Crystal, Symmetry, System, Method, Remark, Highest optical phonon frequency at Γ [cm⁻¹], measured
AlBAs2, R3m, -, PBEsol, without LO-TO splitting, 631, -
EuPdCdZn, F-43m, -, MACE-MPA-0 (machine-learned potential), without LO-TO splitting, 121, -
KLaZr2O6, P4/mmm, -, PBEsol, without LO-TO splitting, 757, -
rock-salt LiCl, Fm-3m, "+3% biaxial strain in the (111) plane, other dimensions held", LDA, without LO-TO splitting, 189, "LiCl (Fm-3m): highest zone-centre phonon 201 cm⁻¹ (film, far-infrared transmission)"
CuPt-ordered InGaSb2, R3m, -, PBEsol, without LO-TO splitting, 207, -
TaNb2C3, Immm, "ε_biax = +2% in the (001) plane, all other strains zero", LDA, without LO-TO splitting, 631, -
tellurium-I, -, -, PBEsol+D3(BJ), without LO-TO splitting, 128, "highest zone-centre phonon 144 cm⁻¹ (crystalline tellurium (helical chains), Raman spectroscopy)"
zinc-blende SiGe, F-43m, biaxially strained by +0.75% in the (001) plane, Tersoff (force field), without LO-TO splitting, 445, "Si0.5Ge0.5 (diamond-type random alloy, Fd-3m): highest zone-centre phonon 490 cm⁻¹ (film, 300 K, Raman scattering)"
CsTlClF2, Imm2, -, PET-MAD-S 1.6 (machine-learned potential), without LO-TO splitting, 401, -
A7 elemental antimony, -, at 1.5 GPa, r2SCAN, without LO-TO splitting, 154, "Sb (rhombohedral beta-antimony, R-3m) at ambient pressure: highest zone-centre phonon 150.1 cm⁻¹ (Raman microscopy)"
calcium difluoride, Fm-3m, uniaxially strained by +1.5% along [110], PET-OMAD-S (machine-learned potential), without LO-TO splitting, 318, "unstrained CaF2 (fluorite, Fm-3m): highest zone-centre phonon 320 cm⁻¹ (Raman spectroscopy)"
Li3Ag, Fm-3m, -, vdW-DF2, without LO-TO splitting, 364, -
RbZnCO3F, P-6m2, -, SevenNet-l3i5 (machine-learned potential), without LO-TO splitting, 1437, -
FeSeS, Pmn21, biaxially strained by -1.2% in the (100) plane, PET-OMAD-S (machine-learned potential), without LO-TO splitting, 417, -
CoZnO2, P3m1, -, PET-OMat-S (machine-learned potential), not the ground state; without LO-TO splitting, 517, -
Al5P4As, Imm2, -, PET-OMat-S+D3(BJ) (machine-learned potential), without LO-TO splitting, 454, -